How well do first-principles methods describe B32 NaTl?

Lattice constant a: calculated: DFT (PBE) 7.682 Å; DFT (PBEsol) 7.479 Å | lab: 7.47 Å (NaTl type); 7.488 Å (289 K, X-ray diffraction)
Formation energy: calculated: DFT (PBE) -0.118 eV/atom; PET-OMat-S (machine-learned potential) -0.123 eV/atom; DFT (PBEsol) -0.136 eV/atom; PBE+D3(BJ) -0.141 eV/atom; SevenNet-l3i5 (machine-learned potential) -0.131 eV/atom; r2SCAN+SOC -0.208 eV/atom; r2SCAN meta-GGA -0.166 eV/atom; PET-MAD-S 1.6 (machine-learned potential) -0.186 eV/atom | lab: -9 kcal/mol, or -0.195 eV/atom (formation enthalpy, 298 K)
Volume: calculated: DFT (PBEsol) 26.15 Å³/atom; r2SCAN meta-GGA 26.25 Å³/atom; DFT-LDA 24.49 Å³/atom; PBE+D3(BJ) 25.98 Å³/atom; PET-MAD-S 1.6 (machine-learned potential) 26.27 Å³/atom; PET-OMat-S (machine-learned potential) 28.04 Å³/atom; r2SCAN+SOC 25.89 Å³/atom; DFT (PBE) 28.33 Å³/atom; optB86b-vdW 26.77 Å³/atom; SevenNet-l3i5 (machine-learned potential) 28.33 Å³/atom; PBE+D4 27.46 Å³/atom | lab: 26.19 Å³/atom (diffraction); 25.97 Å³/atom (diffraction)